Calculated properties

With PBEsol, we obtain for HfLi2O3 (C2/m) a formation energy per atom of -2.80 eV atom⁻¹. In experiments on HfLi2O3 (monoclinic, C2/c), the formation enthalpy is -1774 kJ/mol (298 K).
With r2SCAN+D3(BJ), we obtain for Sr2Ag3In (Cm) a volume of 25.9 Å³ per atom.
Calculations on AsS3Y4 (I4/mmm) (lattice fixed to that of Y4SbS3) with r²SCAN yield an e-ph resistivity at 300 K (I ∥ ab) of 30.27 micro-ohm cm, an e-ph resistivity at 300 K (I ∥ c) of 31.22 micro-ohm cm, an electron-phonon coupling constant λ of 0.575 and an electronic MFP λe (T = 300 K) of 4.677 nm.
Calculations on stannite Cu2MnS4Sn (biaxially strained by +1.5% in the (110) plane) with r²SCAN yield a magnetic moment of 0.62 Bohr magnetons per atom. Measurements on unstrained Cu2MnS4Sn (I-42m) find a saturation moment per atom of 0.5875 μB (in a saturating field, 1.4 K, vibrating-sample magnetometry).
Calculations on beta-cristobalite-type GeO2 (I-42d) with HSE06 yield a ρ_calc of 3.493 g cm⁻³, a nearest-neighbor distance averaged over all atoms of 1.737 Å, a unit cell dimension a of 5.121 Å, a c-axis length of 7.586 Å and a mean bond length between the Ge site and its 4 nearest neighbours of 1.737 Å. Experiment gives GeO2 (tetragonal, P42/mnm) a density of 6.239 g/cm³ (298 K).
Calculations on BaZn2MgSi2O8 (P-3) with HSE06 yield a calculated direct band gap of 5.613 eV.
Calculations on Mg5Y (P2/m) with MACE-MPA-0 (machine-learned potential) yield a volume of 24.6 Å³ per atom.
Calculations on Al2As2In2NP (Amm2) with PBEsol yield a volume of 21.0 Å³ per atom.
Calculations on Cs2SeBr6 (Fm-3m) with PET-OMat-S (machine-learned potential) yield a volume of 38.7 Å³ per atom.
With HSE06, we obtain for AuPSr2 (R3m) a calculated direct band gap of 1.054 eV.
Calculations on Cd3MgS2Se2 (R3m) (pressurized to 1.5 GPa) with PBEsol yield a softest optical mode frequency at q = 0 (negative if unstable) of 26.35 cm⁻¹.
Calculations on F6HgMgNa2 (R3) (uniaxial strain ∥ [1-100]: +1%) with AK13 yield a calculated direct band gap of 4.404 eV.
Calculations on Au3Rh2 (I4/mmm) with PET-OMat-S (machine-learned potential) yield a softest optical mode frequency at q = 0 (negative if unstable) of 58.58 cm⁻¹.
With PBEsol, we obtain for Ta3HfW2 (P4/mmm) a B0 of 205 GPa.
Calculations on NiRhF6 (R-3) with r²SCAN (remark: without LO-TO splitting) yield an ω_max(Γ) of 566 cm⁻¹.
With HSE06, we obtain for Hf2W3 (R-3m) a calculated band-gap energy of 0.00 eV.